{"compound": "Ca2Cu", "space_group": "Pnma, No. 62", "method": "GGA-PBEsol", "heat of formation [eV atom⁻¹]": -0.09}
{"compound": "MnCoB2", "space_group": "Pmn2_1, No. 31", "method": "GGA-PBE", "heat of formation [eV atom⁻¹]": -0.41}
{"compound": "PbCl2-type CaF2", "observed": "CaF2 (fluorite, Fm-3m): formation enthalpy -1219.6 kJ/mol, or -4.2134 eV/atom (298.15 K)", "method": "DFT-LDA", "remark": "doubtful: it includes the strain energy of another functional's geometry", "heat of formation [eV atom⁻¹]": -4.36}
{"compound": "ZrTiO4", "space_group": "P2/c", "observed": "ZrTiO4 (orthorhombic alpha-PbO2 type, disordered, Pbcn): formation enthalpy -2015 kJ/mol (powder, 298 K, oxide-melt solution calorimetry with tabulated oxide enthalpies)", "method": "GGA-PBEsol", "heat of formation [eV atom⁻¹]": -3.28}